First-principles data

[PET-MAD-S 1.6 (machine-learned potential)] MgYCuZn (F-43m), on the lattice of MgScCuZn (remark: without LO-TO splitting): highest zone-center phonon frequency = 267 cm-1
[DFT-PBEsol] magnesiocoulsonite (MgV2O4), -0.8% uniaxial strain along [001] (remark: not the ground state; without LO-TO splitting): highest zone-center phonon frequency = 674 cm-1
[DFT-PBEsol] orthorhombic Sc2B3C (Imm2, No. 44) (remark: without LO-TO splitting): highest zone-center phonon frequency = 918 cm-1
[DFT-PBEsol] orthorhombic CaCdCu4O6 (Pmm2, No. 25), -3% biaxial strain in the (100) plane (remark: without LO-TO splitting): highest zone-center phonon frequency = 619 cm-1
[PET-OMat-S (machine-learned potential)] tetragonal ordered Ba0.5Ca0.5In0.25Ga0.75Al (I4mm, No. 107) (remark: without LO-TO splitting): highest zone-center phonon frequency = 252 cm-1
[PET-OMAD-S (machine-learned potential)] rhombohedral Ba2AuN (R3m, No. 160) (remark: without LO-TO splitting): highest zone-center phonon frequency = 322 cm-1
[DFT-PBEsol] orthorhombic NiSi2P3 (Imm2, No. 44), +1% uniaxial strain along [100] (remark: without LO-TO splitting): highest zone-center phonon frequency = 505 cm-1
[DFT-PBEsol] orthorhombic ordered In0.5Al0.5As0.75P0.25 (Pmm2, No. 25) (remark: without LO-TO splitting): highest zone-center phonon frequency = 390 cm-1
[DFT (r2SCAN)] MoAs2 (P63/mmc), on the lattice of CrAs2 (remark: without LO-TO splitting): highest zone-center phonon frequency = 431 cm-1
[DFT (r2SCAN)] orthorhombic HfIrCu (Cmcm, No. 63), -2.25% biaxial strain in the (010) plane, other dimensions held (remark: without LO-TO splitting): highest zone-center phonon frequency = 264 cm-1
[MACE-MPA-0 (machine-learned potential)] tetragonal Sr2Fe2OS2F2 (I4/mmm, No. 139) (remark: without LO-TO splitting): highest zone-center phonon frequency = 383 cm-1
[DFT (r2SCAN)] trigonal In2Ga4P3Sb3 (P3m1, No. 156) (remark: without LO-TO splitting): highest zone-center phonon frequency = 357 cm-1
[DFT (r2SCAN)] rhombohedral Al2CO (R-3m, No. 166), +0.75% biaxial strain in the (10-10) plane (remark: without LO-TO splitting): highest zone-center phonon frequency = 775 cm-1
[PET-MAD-S 1.6 (machine-learned potential)] tetragonal BeZnSi2Bi4 (I-4, No. 82) (remark: without LO-TO splitting): highest zone-center phonon frequency = 424 cm-1
[PET-OMat-S (machine-learned potential)] CuIn2SnBi (P3m1) (remark: without LO-TO splitting): highest zone-center phonon frequency = 139 cm-1
[Stillinger-Weber (force field)] Cd2Zn4S3Se3 (P3m1), +1% biaxial strain in the (10-10) plane, other dimensions held (remark: without LO-TO splitting): highest zone-center phonon frequency = 425 cm-1
[HISS] tetragonal Nb2Fe (I4/mcm, No. 140) (remark: without LO-TO splitting): highest zone-center phonon frequency = 337 cm-1
[DFT (LDA)] KPdO6Br (P312) (remark: without LO-TO splitting): highest zone-center phonon frequency = 672 cm-1
[vdW-DF3-opt2] tetragonal RuO4 (I-42m, No. 121) (remark: without LO-TO splitting): highest zone-center phonon frequency = 934 cm-1
[DFT-PBEsol] tetragonal TiTaHfAl5 (P4/mmm, No. 123) (remark: without LO-TO splitting): highest zone-center phonon frequency = 315 cm-1
[HISS] FeGa2Si (P63/mmc), -1.2% biaxial strain in the (0001) plane (remark: without LO-TO splitting): highest zone-center phonon frequency = 422 cm-1
[DFT-PBEsol] delafossite CuInO2 (remark: without LO-TO splitting): highest zone-center phonon frequency = 661 cm-1; vs measured: highest zone-centre phonon 678 cm⁻¹ (3-layer polytype, powder, Raman)
[DFT-PBEsol] trigonal PdNiAgIn2 (P3m1, No. 156) (remark: without LO-TO splitting): highest zone-center phonon frequency = 228 cm-1
[DFT (LDA)] tetragonal TiIr2Al (I4/mmm, No. 139) (remark: without LO-TO splitting): highest zone-center phonon frequency = 357 cm-1
[hybrid DFT (HSE06)] monoclinic SbGa3Se4Te2 (Cm, No. 8) (remark: without LO-TO splitting): highest zone-center phonon frequency = 270 cm-1
[DFT (LDA)] cubic PbSe2 (Pa-3, No. 205), +2.4% biaxial strain in the (111) plane, other dimensions held (remark: without LO-TO splitting): highest zone-center phonon frequency = 260 cm-1
[DFT-PBEsol] trigonal MoSi5Sn6 (P3m1, No. 156) (remark: without LO-TO splitting): highest zone-center phonon frequency = 338 cm-1
[HSE12s] BaRhSiO6 (P312) (remark: without LO-TO splitting): highest zone-center phonon frequency = 764 cm-1
[PET-OMat-S+D3(BJ) (machine-learned potential)] orthorhombic ordered Hg0.75Zn0.25S0.5Te0.5 (Pmm2, No. 25), +1.2% biaxial strain in the (001) plane (remark: without LO-TO splitting): highest zone-center phonon frequency = 244 cm-1
[DFT (r2SCAN)] Ti2PdNi3Al2 (P-4m2) (remark: without LO-TO splitting): highest zone-center phonon frequency = 346 cm-1
[DFT-PBEsol] orthorhombic WRuAl2 (Cmcm, No. 63) (remark: without LO-TO splitting): highest zone-center phonon frequency = 386 cm-1
[DFT (r2SCAN)] tetragonal In3Ga2Al2N7 (I-4m2, No. 119) (remark: without LO-TO splitting): highest zone-center phonon frequency = 747 cm-1